First-principles data

| Formula | Symmetry | Case | Method | Remark | Result | observed |
|---|---|---|---|---|---|---|
| FePd3Au | C2/c, no. 15 | - | r²SCAN+rVV10 | - | DOS within ~0.4 eV of EF 0.633 states/eV per atom; spin polarisation near the Fermi level -48.42 %; maximum local spin moment 3.555 μ_B | - |
| Ni5Al | Pmmn | - | TM | - | calculated bandgap 0.00 eV | - |
| In4GaAlSb6 | C2, no. 5 | point defect Cd_{In} (site 2 of 4), 1 in 12 | r²SCAN+rVV10+SOC | - | DOS within ~0.4 eV of EF 0.367 states/eV per atom | - |
| Sc2ZrO | P6_3/mmc, no. 194 | (11-20) slab, 7.9 Å film | r²SCAN | - | DOS within ~0.2 eV of EF 0.959 states/eV per atom | - |
| Cu3Nb2O8 | P-1, no. 2 | point defect As_{Nb}, 1 in 4 | PBEsol | not the ground state | a 5.120 angstrom; b-axis lattice constant 5.375 angstrom; c 5.973 angstrom; doped-site bond distance d_avg, averaged over the 6 nearest neighbours 1.893 angstrom; change in cell volume per atom -2.256 % | - |
| Sn3O4 | P21/c | sheet, 1 layer | r²SCAN+rVV10 | - | direction-averaged hole mass mh (harmonic mean) 1.531 m0 | - |
| Mg3Zr2 | R-3m | (10-11) surface, 11.0 Å film | HSE06 | - | work function φ 3.70 eV | - |
| BaSr2Sc2O6 | I4/mmm, no. 139 | point defect Sc_{Sr} (q = 0), 33-atom cell | HSE06 | doubtful: the run may have ended in a false, metastable or unconverged electronic or spin state | calculated width of the largest electronic gap close to EF 2.728 eV; calculated highest occupied to lowest unoccupied eigenvalue gap 0.000 eV | - |
| Ca4MgTe3S2 | Imm2, no. 44 | - | r²SCAN | - | formation energy from the elements -1.88 eV/atom | - |
| SrHI | P4/nmm, no. 129 | - | rVV10 | - | atomic volume 26.3 Å^3/atom | volume 26.91 Å³/atom (diffraction) |
| HfTaSe | P4/nmm | Mo substituting for Ta, 1 in 8 | r²SCAN+D3(BJ) | - | DOS within ~0.4 eV of EF 0.489 states/eV per atom | - |
| BaMg2S3 | Immm, no. 71 | (010) slab, 5.2 Å film | PBEsol | - | VBM depth below vacuum 5.39 eV | - |
| La4NiGa3 | Pmm2, no. 25 | - | AM05 | - | DOS within ~0.4 eV of EF 1.033 states/eV per atom | - |
| In4PAs2Sb | I-42m, no. 121 | - | SevenNet-l3i5 (machine-learned potential) | - | bulk modulus 45 GPa | - |
| LaCu2GaSn | P4/nmm | - | r²SCAN | - | a 4.401 angstrom; c 10.25 angstrom | - |
| Ba3NiRu2Ir3Sb2As4 | P1, no. 1 | - | PBEsol | - | formation energy from the elements -0.58 eV/atom | - |
| PbSnSe2 | R-3m, no. 166 | (11-20) slab, 6.4 Å film | HISS | doubtful | work function φ 4.20 eV | - |
| VNiGa | P-6m2, no. 187 | point defect Al_{Ga}, 1 in 12 | r²SCAN | doubtful: the cells may be in different spin or electronic states, so their differences needn't come from the stated change | ΔE_sub -1.00 eV | - |
| L12 Fe3Ga | Pm-3m | Mo substituting for Ga, 1 in 8 | SOGGA | doubtful | DOS within ~0.4 eV of EF 0.778 states/eV per atom; spin polarisation near the Fermi level -25.58 %; net magnetic moment of the simulation cell (spin only) 51.41 μ_B; maximum local spin moment 2.263 μ_B | - |
| NbNiAl2 | I-4m2, no. 119 | point defect Cd_{Al} (site 2 of 2), 5.56% Cd | PBEsol | - | DOS within ~0.4 eV of EF 0.796 states/eV per atom | - |
| SrPt2Si | P6_222, no. 180 | - | PET-OMAD-S (machine-learned potential) | - | bulk modulus 126 GPa | - |
| CoSi | R-3m, no. 166 | - | HSE12 | - | calculated bandgap 0.00 eV | - |
| Ti6CoSb2 | P-62m, no. 189 | point defect Sb_{Ti} (q = 0) (14-fold site), 27-atom cell | PBEsol+DMFT | - | largest local d moment surviving at long times in the paramagnet 0.208 μ_B; largest instantaneous d-electron local moment 1.699 μ_B | - |
| V4Rh4Co | I4/mmm, no. 139 | point defect Cu_{Rh}, 1 in 12 | SG4 | doubtful: it includes the strain energy of another functional's geometry | ΔE_sub 1.03 eV | - |
| CaCoGa4 | Cmcm, no. 63 | point defect Ge_{Ga} (4-fold site), 12.5% Ge | PBEsol | - | DOS within ~0.4 eV of EF 0.440 states/eV per atom | - |
| SnTaNbO6 | Cm, no. 8 | (010) slab, 3.8 Å film | HSE06 | - | electron affinity (EA) 2.88 eV | - |
| Pb2FeBiO6 | C2/m | (010) surface, 11.3 Å film | PBEsol | not the ground state | surface energy per unit area 0.53 J/m² | - |
| Fe2Pt2PdNi2 | C2/m | (100) surface, 8.1 Å film | r²SCAN | - | mean nearest-neighbour (NN) spacing 2.531 angstrom; film thickness measured between the outermost atomic centers 7.193 angstrom; closest atom–atom distance 2.482 angstrom | - |
| Pt2SSe3 | P3m1, no. 156 | point defect Br_{Se} (site 1 of 3), 16.7% Br | rev-vdW-DF2 | - | DOS within ~0.4 eV of EF 0.378 states/eV per atom | - |
| SnGe3 | Pmm2, no. 25 | (110) slab, 10.6 Å film, hydrogen-capped | BLYP | - | electron affinity (EA) 3.45 eV | - |
| In2TeS4 | I4/m, no. 87 | (100) slab, 14.5 Å film | HLE17 | - | calculated bandgap 1.81 eV | - |
| SrMoF6 | P312 | - | r²SCAN | doubtful | maximum local spin moment 1.282 μ_B | - |